Simulation summary

stannous sulfide (SnS) (Amm2, no. 38) by r2SCAN+rVV10 → shear elastic modulus 17.7 GPa, Young's modulus E 43.4 GPa, Poisson coefficient 0.22, ρ 4.88 g/cm^3, bulk modulus (K) 23.5 GPa, universal anisotropy index A^U 1.5; vs measured: SnS (Pnma): shear modulus 23.11 GPa (polycrystal, 97% dense, ultrasonic speeds), Young's modulus 39.6 GPa (ultrasonic pulse echo), Poisson's ratio 0.37 (ultrasonic pulse echo), bulk modulus 36.6 GPa (synchrotron powder XRD under pressure); SnS (herzenbergite, Pnma): density 5.22 g/cm³
LaZr (Pbcm, no. 57) by r²SCAN → ε_2^inter(3 eV) 13, ε_2^inter(5 eV) 4.9
HfIrPdZn (I-4m2) by r²SCAN → 3d-projected electron count per Zn site in the occupied bands 9.9, centroid of the occupied Zn 3d PDOS (E_F = 0) -7.48 eV
Ag6Al3La2 (P-62m, no. 189) by r²SCAN → real dielectric function ε_1(633 nm) -12, ε_2 at 633 nm 15